- rocksalt niobium carbide: DFT (PBE) density of states within about 0.2 eV of the Fermi level 0.370 states/eV per atom, mean Fermi velocity 8.078 10⁵ m/s
- InGa3P2Sb2 (Pm): PBE+D3 density of states within about 0.2 eV of the Fermi level 0.044 states/eV per atom
- silver aluminate (P6₃/mmc), +1.5% biaxial strain in the (0001) plane: GW (G0W0 from PBEsol) theoretical smallest direct gap 3.772 eV
- Ba₂SnZrO₆ (P4/mmm): DFT (PBEsol) (remark: doubtful) hole mass (harmonic mean over directions) 1.324 m_e
- SrSc₂B₂O₇ (R32): MACE-MPA-0 (machine-learned potential) elastic constant C44 9.13 GPa, Poisson's ratio (Hill average) 0.373, longitudinal speed of sound in a polycrystal 6.146 km/s, transverse speed of sound in a polycrystal 2.762 km/s, elastic Debye temperature 360.8 K
- InLiS (P4/mmm): MACE-MPA-0 (machine-learned potential) bulk modulus 26 GPa
- Au₄In₇Sb (Amm2), -3% uniaxial strain along [010]: DFT (PBEsol) (remark: doubtful) density of states within about 0.4 eV of the Fermi level 0.323 states/eV per atom
- 9R Li (R-3m), +1% uniaxial strain along [0001]: BLYP lowest optical phonon at the zone centre (negative if imaginary) 108.0 cm⁻¹
- Ni₂PBr (P3m1), on the lattice of Ni2PCl: revTPSS density of states within about 0.2 eV of the Fermi level 0.777 states/eV per atom, mean Fermi velocity 2.193 10⁵ m/s, spin polarisation near the Fermi level -41.23 %, largest spin moment on one atom 0.581 μB
- WMo3SSe7, sheet, -1% biaxial strain in its plane: LAK theoretical band gap 1.60 eV
- BST50 (Amm2), -0.5% uniaxial strain along [100]: PET-MAD-S 1.6 (machine-learned potential) energy relative to the unstrained cell 0.235 meV/atom, uniaxial stress, positive in tension -1.204 GPa
- HfIr3 (Pm-3m): DFT (PBE) density 20.07 g/cm³, mean distance to the nearest neighbour 2.806 Å, lattice constant a 3.968 Å, mean distance from the Hf site to its 12 nearest neighbours 2.806 Å [expt.: a = 3.926 Å (diffraction)]
- BaGa₂H₂ (P-3m1), +1.5% uniaxial strain along [0001]: PET-MAD-S 1.6 (machine-learned potential) energy relative to the unstrained cell 0.753 meV/atom, uniaxial stress, positive in tension 0.908 GPa
- FeCo₂Te₄ (C2/m), at 10 GPa: r²SCAN+rVV10 density of states within about 0.2 eV of the Fermi level 0.424 states/eV per atom, spin polarisation near the Fermi level -9.48 %, largest spin moment on one atom 1.194 μB
- MoRh (R-3m), -1% biaxial strain in the (0001) plane: DFT (PBEsol) density of states within about 0.2 eV of the Fermi level 0.890 states/eV per atom, mean Fermi velocity 6.097 10⁵ m/s, energy relative to the unstrained cell 5.746 meV/atom, mean in-plane stress, positive in tension -6.334 GPa
- BiSbTe₃ (P3m1), +4.5% uniaxial strain along [11-20]: r²SCAN+D3(BJ) lattice constant a 4.351 Å, lattice constant c 30.49 Å, density 6.928 g/cm³, mean distance to the nearest neighbour 3.060 Å, shortest distance from Sb to its first shell of neighbours 3.001 Å, longest distance from Sb to its first shell of neighbours 3.198 Å
- ordered W₀.₅Mo₀.₅O₃ (P2₁), -3% biaxial strain in the (001) plane, other dimensions held: DFT (PBEsol) theoretical band gap 1.17 eV
- Ta₆AgAl (Pm-3), +1.5% biaxial strain in the (001) plane, other dimensions held: PET-OMat-S (machine-learned potential) energy relative to the unstrained cell 10.01 meV/atom, mean in-plane stress, positive in tension 5.764 GPa
- CoIn3 (P63/mmc): DFT (PBEsol) (remark: without LO-TO splitting) top optical phonon 227 cm⁻¹
- ScGa2AlN4 (P-42m), +1% biaxial strain in the (001) plane: DFT (PBE) mean electron mass 0.28 electron masses
- SrHfO3 (R3m): DFT (PBEsol) volume 13.8 Å³ per atom
- 1T-titanium diselenide: PBE+D3(BJ) lattice constant a 3.483 Å, lattice constant c 5.862 Å, density 5.551 g/cm³, mean distance to the nearest neighbour 2.541 Å [expt.: a = 3.548, c = 5.988 Å (trigonal C6, 298 K), density = 5.26 g/cm³ (hexagonal)]
- BaSrZrSnO6 (P4/nmm): MACE-MPA-0 (machine-learned potential) bulk modulus 142 GPa
- BaSrZr2O6 (P4/mmm): r2SCAN meta-GGA theoretical band gap 3.79 eV
- Sc₂V₃BiO₉ (Cmc2₁): r2SCAN meta-GGA largest spin moment on one atom 1.770 μB
- HfMoN₂ (P-6m2): RPBE volume 11.1 Å³ per atom
- TaWMo₂Se₈ (Cm), +2.25% uniaxial strain along [001], other dimensions held: GFN1-xTB (tight binding) density of states within about 0.4 eV of the Fermi level 0.303 states/eV per atom, energy relative to the unstrained cell 4.264 meV/atom, uniaxial stress, positive in tension 3.135 GPa
- ScGe₂TaO₆ (Amm2): r2SCAN meta-GGA density 5.770 g/cm³, mean distance to the nearest neighbour 1.917 Å, lattice constant a 7.919 Å, lattice constant b 5.844 Å, lattice constant c 5.810 Å, mean distance from the Ge site to its 3 nearest neighbours 2.013 Å
- B19 TiPd (Pmma): optB88-vdW density of states within about 0.2 eV of the Fermi level 1.176 states/eV per atom, mean Fermi velocity 2.924 10⁵ m/s, energy relative to the CsCl type structure -78.41 meV/atom
- Si₂COS (Cc), -1.6% uniaxial strain along [010]: DFT (PBEsol) (remark: doubtful) mean electron mass 0.62 electron masses
- ordered Sc₀.₈Al₀.₂N (R-3m), +2.4% uniaxial strain along [0001], other dimensions held: DFT (PBEsol) (remark: doubtful: the gap is so narrow that the bands may be crossed or inverted) theoretical smallest direct gap 1.149 eV
- Se₃O₄ (Pmmm): PBE+D3(BJ) energy of formation -0.21 eV per atom